| Compound | Symmetry | Case | Functional | Remark | Result | experiment |
|---|---|---|---|---|---|---|
| Mo8Ge8Si7As | I4mm | - | r²SCAN | - | enthalpy of formation -0.24 eV per atom | - |
| InSc2Se | P63/mmc | - | r²SCAN | - | modulus of elasticity in shear 43 GPa; E-modulus 107 GPa | - |
| AlIrZr | Pnma | (210) slab | RPBE | - | O adsorption energy (RPBE) -1.74 eV; DFT-RPBE NH2 adsorption energy -0.76 eV; ΔE(*O) − ΔE(*NH2) (GGA-RPBE) -0.97 eV | - |
| ordered NbAlGe0.5Si0.5 | Pmma | - | r²SCAN | - | enthalpy of formation -0.41 eV per atom | - |
| alpha-GaO(OH) | Pnma | - | vdW-DF3-opt2 | - | enthalpy of formation -1.68 eV per atom | formation enthalpy -705.1 kJ/mol (powder, from solubility measurements and heat-capacity entropy) |
| Br12Mg7 | R-3 | - | r²SCAN+rVV10 | - | conduction-band density of states effective mass 7.86 m_e; hole density-of-states effective mass 8.69 m_e; smallest vertical gap to the next band up among states near the conduction band edge 0.06 eV; minimum directional electron effective mass 1.95 m_e; electron effective mass in the heaviest direction 7.36 m_e; abs(Ec↑ − Ec↓) 0.00 eV | - |
| CaReO4 | I41/a | - | r²SCAN | - | calculated minimum vertical gap between the valence and conduction bands 0.93 eV | - |
| BiLa7O12 | R-3 | (21-34) slab | r²SCAN+rVV10 | a learned potential puts a cut that couldn't be used 0.10 J/m² lower | electron affinity (semilocal DFT) 0.55 eV; ionisation potential from a semi-local functional 3.64 eV | - |
| Sr2Si3O8 | P21/c | (102) surface | r²SCAN | - | valence band maximum below the vacuum level 4.15 eV | - |
| MgO6PdW | P312 | - | r²SCAN | - | K0 133 GPa | - |
| Ga6Na4Pt7 | Im-3m | face: (1 0 0) | r²SCAN | - | E_surf of the energetically most favourable (100) termination 0.42 J m-2; electron work function ϕ of the (100) facet in its energetically favoured termination 2.11 eV | - |
| Cl4Na3Tl | Pm-3m | - | r²SCAN+rVV10 | - | enthalpy of formation -1.82 eV per atom | - |
| AsB2Co6 | Immm | - | r²SCAN | - | largest atomic magnetic moment 1.37 μB; saturation magnetisation μ_0M_s 0.99 T; magnitude of the spin polarisation of the Fermi-level density of states 28 %; energy of the lowest non-ferromagnetic order relative to the ferromagnetic state 27 meV per magnetic atom | - |
| B2GeO4 | Pna21 | - | r²SCAN | - | ρ 3.94 g/cm3; E_compound − E_competing phases 45 meV atom⁻¹; cohesion energy 6.11 eV per atom | - |
| BaCu3Si | Pmma | - | r²SCAN | - | net spin moment 0.00 μ_B/atom | - |
| KW4N5 | P4/mmm | (110) surface | r²SCAN+rVV10 | - | work function Φ 4.03 eV | - |
| B5Ir3Ni3 | Cmcm | - | r²SCAN | - | V/N 9.6 Å3/atom | - |
| Bi8Mn16Ni3Zn | P422 | - | r²SCAN | - | net spin moment 2.33 μ_B/atom | - |
| Fe8O28P7Si | P1 | - | r²SCAN+U | - | largest atomic magnetic moment 4.02 μB; saturation magnetisation μ_0M_s 0.00 T; energy of the lowest non-ferromagnetic order relative to the ferromagnetic state -4 meV per magnetic atom | - |
| Al6CoGa2 | P-62m | (10-12) slab, without spin polarization | r²SCAN | - | work function Φ 4.23 eV | - |
| CuInO8W2 | C2/c | - | HSE06 | - | V/N 11.8 Å3/atom | volume 11.68 Å³/atom (diffraction) |
| B8F32GdMg2Na | C2/m | - | r²SCAN+rVV10 | the magnetic order is undecided | net spin moment 0.16 μ_B/atom | - |
| BiCe3Ge4O16 | C222 | - | r²SCAN | the magnetic order is undecided | largest atomic magnetic moment 0.13 μB; saturation magnetisation μ_0M_s 0.04 T | - |
| GdO8TlW2 | I-4 | (100) slab | r²SCAN | - | specific surface energy 0.51 J m-2 | - |
| dichromium pentoxide | Pnma | - | r²SCAN+U | - | net spin moment 0.00 μ_B/atom | - |
| CaCr3Li4O12 | I-42d | - | r²SCAN | - | net spin moment 0.00 μ_B/atom | - |
| CuN2Re | P63/mmc | - | r²SCAN | - | net spin moment 0.00 μ_B/atom | - |
| rock-salt hafnium carbide | Fm-3m | - | r²SCAN | - | enthalpy of formation -1.09 eV per atom | formation enthalpy -230.3 kJ/mol (B1, 298 K) |
| lithium tetrasilicate | C2/c | - | r²SCAN | - | net spin moment 0.00 μ_B/atom | - |
| TlSi24As8 | P-3m1 | - | r²SCAN | - | modulus of elasticity in shear 19 GPa; E-modulus 49 GPa | - |
| Ca4O5Y | I4/mmm | - | r²SCAN | - | ρ 3.98 g/cm3; E_compound − E_competing phases 52 meV atom⁻¹; cohesion energy 5.83 eV per atom; N(EF) 0.12 per eV per atom | - |
| AsGa4PS3 | Pca21 | - | HSE06 | - | calculated minimum vertical gap between the valence and conduction bands 2.94 eV; calculated energy gap including spin-orbit interaction 2.85 eV | - |